In₂S₆Zn₃ (space group P3m1, #156) by r²SCAN => volume 21.6 Å³/atom; vs observed: volume 22.29 Å³/atom (diffraction)
B₄Mn₃ (space group Immm, #71) by PBEsol => lattice constant a 2.933 Å, lattice constant b 2.931 Å, lattice constant c 12.555 Å; vs observed: a = 2.96, b = 3.032, c = 12.86 Å (diffraction, on the paper's own axes)
zinc blende mercury selenide (space group F4̄3m, #216) by MS2 => formation energy -0.18 eV/atom; vs observed: formation enthalpy -10.4 kcal/mol (298 K)
zircon-type ZrSiO₄ by RPBE => isotropic shear modulus 92.0 GPa, isotropic Young's modulus 237 GPa, isotropic Poisson's ratio 0.290, elastic constant C11 337 GPa, elastic constant C12 50.8 GPa, elastic constant C13 136 GPa; vs observed: shear modulus 109 GPa (zircon, single crystal, 298 K, isotropic average, nonmetamict), Young's modulus 206 GPa (zircon), Poisson's ratio 0.25 (zircon, 298 K), C11 423.7 GPa (ultrasonic pulse superposition and phase comparison), C12 69.2 GPa (zircon), C13 149.5 GPa (zircon, single crystal, set iii of three)
defect chalcopyrite mercury gallium selenide by r2SCANh => lattice constant a 5.797 Å, lattice constant c 10.832 Å; vs observed: a = 5.715, c = 10.78 Å (defect chalcopyrite, 298 K)
RbSc(SeO3)2 (space group P63mc) by HSE06+D3 => formation energy -1.85 eV/atom
Ni₃Sn₄ (space group C2/m, #12) by HSEsol => lattice constant a 12.105 Å, lattice constant b 3.932 Å, lattice constant c 5.183 Å, cell angle β 104.84 degrees; vs observed: a = 12.214, b = 4.06, c = 5.219 Å (diffraction, on the paper's own axes)
monoclinic tungsten dioxide by PBEsol => volume 11.0 Å³/atom; vs observed: volume 11.09 Å³/atom (diffraction)
ScAlO3 perovskite (space group Pnma) by r2SCAN+rVV10 => elastic constant C33 416 GPa, elastic constant C44 130 GPa, elastic constant C66 171 GPa
B2 CuY by rev-vdW-DF2 => lattice constant a 3.454 Å; vs observed: a = 3.476 Å (CsCl type, 298 K)
diopside (CaMgSi2O6) (space group C2/c) by r2SCAN+D4 => bulk modulus 119 GPa; vs observed: bulk modulus 116.4 GPa (ultrasonic interferometry)
Be4Si2O7(OH)2 (space group Cmc21) by HSE06, Reuss's bound, as under hydrostatic pressure => bulk modulus 76 GPa; vs observed: bulk modulus 72 GPa (bertrandite, high-pressure X-ray diffraction)
Al₂Mg₃O₁₂Si₃ garnet by rev-vdW-DF2 => formation energy -3.01 eV/atom; vs observed: formation enthalpy -1484.9 kcal/mol (298 K)
Be4B (space group P4/nmm) by r2SCAN+D4 => volume 7.8 Å³/atom; vs observed: volume 8.00 Å³/atom (diffraction)
rock salt zirconium nitride by SCAN => elastic constant C33 558 GPa, elastic constant C44 125 GPa, elastic constant C66 125 GPa; vs observed: C44 138 GPa (rock salt)
sodium trititanate (Na₂Ti₃O₇) (space group P2₁/m, #11) by HSE06 => lattice constant a 8.576 Å, lattice constant b 3.775 Å, lattice constant c 9.126 Å, cell angle β 101.64 degrees